[DFT (PBEsol)] Ti2PbC [#194], -0.75% (0001) biaxial strain: strain normal to the (0001) plane = 0.401 %
[DFT (PBEsol)] Ir2PtNi [#156]: density = 19.51 g/cm³, mean distance to the nearest neighbour = 2.594 Å, lattice constant a = 2.703 Å, lattice constant c = 8.586 Å, mean distance from the Ir site to its 12 nearest neighbours = 2.686 Å
[MACE-MPA-0 (machine-learned potential)] MnFe2Co [#166]: formation energy = 0.06 eV per atom
[PET-OMAD-S+D3(BJ) (machine-learned potential)] In3NAs2 [Imm2], +1% biaxial strain in the (001) plane: energy relative to the unstrained cell = 1.183 meV/atom, mean in-plane stress, positive in tension = 0.809 GPa
[CHGNet 0.3.0 (machine-learned potential)] YScAl2O6 [#164], +1.2% (10-10) biaxial strain: energy relative to the unstrained cell = 2.244 meV/atom, mean in-plane stress, positive in tension = 2.662 GPa
[MACE-MPA-0 (machine-learned potential)] 2H-Au (remark: without LO-TO splitting): highest zone-center phonon = 129 cm⁻¹
[PBE+D3] Ga3AsSb2 [#119]: theoretical band gap = 0.00 eV
[DFT-LDA] hexagonal Ag2O [P-3m1], on the lattice of Ag2F: density of states within about 0.2 eV of the Fermi level = 0.843 states/eV per atom, mean Fermi velocity = 2.496 10⁵ m/s
[rev-vdW-DF2] Ge2As2Te5 [#164], +1.5% strain along [11-20], no Poisson relaxation: energy relative to the unstrained cell = 1.768 meV/atom, uniaxial stress, positive in tension = 1.380 GPa
[rVV10] GeBi2Sb2Te7 [#156] (remark: without LO-TO splitting): highest zone-center phonon = 154 cm⁻¹
[DFT (r2SCAN)] zircon-type LuVO4 [#141]: theoretical band gap = 3.32 eV; vs observed: band gap = 3.87 eV (luminescence excitation spectra)
[PBE+rVV10L] IrWO5 [Amm2]: density of states within about 0.2 eV of the Fermi level = 0.244 states/eV per atom
[optB88-vdW] ordered SnS0.5Se0.5, two-dimensional crystal (remark: doubtful: the k-points may have missed a band edge, or a crossing of bands): ionization energy = 4.51 eV
[PBE+D3(BJ)] Ca2PI [#166], uniaxially strained by +1.2% along [11-20] (remark: doubtful): electron effective mass = 0.43 electron masses
[DFT (PBEsol)] TaAg3 [#221], in the TaRu3 lattice: density of states within about 0.2 eV of the Fermi level = 1.557 states/eV per atom, mean Fermi velocity = 2.233 10⁵ m/s
[DFT (r2SCAN)] CoPtAl2 [#123] (remark: doubtful: it includes the strain energy of another functional's geometry): formation energy = -0.78 eV per atom